{"compound": "MgLa2VO6", "space_group": "R-3", "system": "neutral Mg-on-La antisite, 30-atom cell", "method": "HISS", "calculated energy separation between the highest filled and lowest empty states [eV]": 3.073, "net magnetic moment of the simulation cell (spin only) [μB]": 2, "maximum site-projected spin moment [μB]": 0.845}
{"compound": "Ga2 Hg1 Se2 (010) surface", "space_group": "C2/m, No. 12", "system": "film 5.6 angstroms in thickness", "method": "DFT-LDA", "conduction band minimum below the vacuum level [eV]": 4.66}
{"compound": "ordered Cd0.6Hg0.4S0.4Te0.6 (010) surface", "space_group": "Cm, No. 8", "system": "film 4.4 angstroms in thickness", "method": "DFT (PBEsol)", "surface energy per unit area [J/m²]": 0.20}
{"compound": "Mo3 S7 Ta1 Te1", "space_group": "P3m1, No. 156", "method": "optB88-vdW", "density of states N(E) averaged over approximately EF ± 0.4 eV [states/eV per atom]": 0.240}
{"compound": "ordered YAgSe0.25S0.75Te", "space_group": "Pm, No. 6", "method": "r2SCAN+D3(BJ)", "E_form [eV per atom]": -1.37}
{"compound": "Fe1 Ru1 Sn1 Zr1", "space_group": "F-43m, No. 216", "method": "MACE-MPA-0 (machine-learned potential)", "average volume per atom [Å³/atom]": 16.2}
{"compound": "RbAmO2F2", "space_group": "R-3m", "system": "(11-20) surface, 8.5 Å film", "method": "r2SCAN meta-GGA", "surface energy per unit area [J/m²]": 0.38}
{"compound": "B1 N2 Zr4", "space_group": "Cmcm, No. 63", "system": "C_N, substituted fraction x = 1/12", "method": "HSE06 hybrid DFT", "density of states N(E) averaged over approximately EF ± 0.4 eV [states/eV per atom]": 0.319}
{"compound": "Li2SiO3", "space_group": "Cmc21", "system": "Al substituting for Si, 1 in 6", "method": "r2SCAN meta-GGA", "substitution energy E_sub [eV]": 2.60}
{"compound": "Pd2 Pt1 Ru3 Si3", "space_group": "Pm, No. 6", "method": "r2SCAN meta-GGA", "unit cell dimension a [Å]": 6.095, "b [Å]": 3.772, "c lattice constant [Å]": 6.174}
{"compound": "ordered Ba0.5Sr0.5AgAuSnSe4", "space_group": "P2, No. 3", "method": "r2SCAN meta-GGA", "E_form [eV per atom]": -0.82}
{"compound": "ordered InP0.375As0.625", "space_group": "R3m, No. 160", "system": "neutral V_In (site 3 of 8), supercell of 48 atoms", "method": "AM05", "remark": "doubtful: the moment doesn't fit the electron count, so bands are partly filled on this k-mesh", "net magnetic moment of the simulation cell (spin only) [μB]": 1.147, "maximum site-projected spin moment [μB]": 0.290}
{"compound": "Cu3Ti-type Cu3Sn (001) surface", "system": "film 4.8 angstroms in thickness", "method": "HSEsol", "calculated bandgap energy [eV]": 0.00, "experimental value": "bulk Cu3Sn (Cmcm): band gap = 0 eV (metallic, no gap)"}
{"compound": "Zr6NO2", "space_group": "Pnnm", "system": "neutral O vacancy, 36-atom cell", "method": "DFT-LDA", "density of states N(E) averaged over approximately EF ± 0.4 eV [states/eV per atom]": 0.630}
{"compound": "ordered HfS1.5Te0.5", "space_group": "C2/m, No. 12", "system": "2D sheet, 3L", "method": "HISS+SOC", "remark": "doubtful: this k-mesh is coarse for a metal", "conduction band minimum below the vacuum level [eV]": 4.91}
{"compound": "HfSb2", "space_group": "P4/nmm", "system": "neutral Sb-on-Hf antisite, 24-atom cell", "method": "TASK", "density of states N(E) averaged over approximately EF ± 0.4 eV [states/eV per atom]": 0.327}
{"compound": "Mg1 Mn1 O6 Pb1 Zn1", "space_group": "R3, No. 146", "method": "DFT (PBEsol)", "isotropic shear modulus μ (Hill approximation) [GPa]": 71.33, "modulus of elasticity (Hill average) [GPa]": 187.7, "c11 [GPa]": 287.6, "c12 [GPa]": 140.0, "c13 [GPa]": 113.1, "c33 [GPa]": 236.5}
{"compound": "Ca2PtO4", "space_group": "Pbam", "method": "DFT-LDA", "remark": "doubtful", "hole effective mass (harmonic mean over directions) [m₀]": 2.028}
{"compound": "O3 V1 Y1 (100) surface", "space_group": "Pnma, No. 62", "system": "film 8.4 angstroms in thickness", "method": "r2SCAN meta-GGA", "surface energy per unit area [J/m²]": 1.51}
{"compound": "Pb1 Rh3", "space_group": "Fmmm, No. 69", "method": "r2SCAN meta-GGA", "Debye temperature from elastic wave velocities [K]": 299.6}
{"compound": "Bi1 Lu2 O8 V1", "space_group": "I-4, No. 82", "method": "r2SCAN meta-GGA", "E_form [eV per atom]": -2.68}
{"compound": "In5Al3As2Sb6", "space_group": "Pm", "system": "Te substituting for As (next to 3 Al and 1 In), 1 in 4", "method": "r2SCAN meta-GGA", "calculated maximum gap around the Fermi energy [eV]": 0.347, "calculated energy separation between the highest filled and lowest empty states [eV]": 0.000}
{"compound": "Co3 Ge1 Ni1 Si1", "space_group": "Pmn21, No. 31", "method": "DFT (PBEsol)", "bulk modulus [GPa]": 224}
{"compound": "As1 Ga2 In1 Sb2 (100) surface", "space_group": "Imm2, No. 44", "system": "film 8.6 angstroms in thickness", "method": "HISS", "calculated Eg (direct) [eV]": 1.642}